Simulation summary

r2SCAN run on Sr3Ir4Ga4 intermetallic (I-43m, #217) finished: atomic volume = 21.2 Å^3/atom
HSE06+D3 run on YBiTe3 (R3m) finished: magnetization M = 0.00 μB per atom
r2SCAN+U with the gap of HSE06, with independent particles run on PdCr2O6 (Pnnm) finished: 248 nm k value of the film = 1.52, film refractive index at 248 nm = 2.61
r2SCAN run on BaRhIn4 (Pmma) finished: calculated E_gap = 0.00 eV
r2SCAN+rVV10 run on Tb2O2Se (P-3m1, #164) (remark: 4f moments left out) finished: magnetization M = 0.00 μB per atom
r2SCAN+rVV10 run on barium indium oxide (Ba12In3O4) (Im-3, #204) finished: heat of formation = -1.41 eV/atom
r2SCAN+DMFT at 600 K with no U on the anions and a fixed double counting run on nickel aluminum oxide (Ni3AlO6) (P2_1/m, #11), double counting: fixed, bands: r2scan, kelvin: 600, wavelength: 5000 (remark: as a metal, which may be false) finished: Eg from paramagnetic DMFT optics = 0.0 eV, reflectance at a wavelength of 5000 nm from dynamical mean-field theory = 51 %, absorption coefficient at a wavelength of 5000 nm from dynamical mean-field theory = 7.0 per μm, optical spectral weight ratio SW_DMFT/SW_band (0.5 eV cutoff) = 25 %, solar absorptivity of the planar metal surface from dynamical mean-field theory = 70.8 %, visible light transmittance of a 10 nm metal film (DMFT) = 47 %
r2SCAN+U run on VOF (Pmn2_1, #31) finished: heat of formation = -2.84 eV/atom
rev-vdW-DF2 run on tin sulfide (Sn2S3) (P-3m1, #164) finished: atomic volume = 23.4 Å^3/atom [observed: Sn2S3 (Pnma): volume 23.28 Å³/atom (diffraction)]
strained cells' stresses (r2SCAN+rVV10) run on ordered Mg0.75Hg0.25Se (P-43m, #215) finished: longitudinal elastic stiffness given to AMSET = 72 GPa
r2SCAN with independent particles and HSE06's gap, where absorption reaches 1 per μm run on Zr3N4 (Pnma) finished: photon energy at which the absorption coefficient reaches 1 μm⁻¹ = 2.21 eV
r2SCAN run on strontium aluminum silicide (Sr2Al2Si3) (C2/m, #12) finished: atomic volume = 24.5 Å^3/atom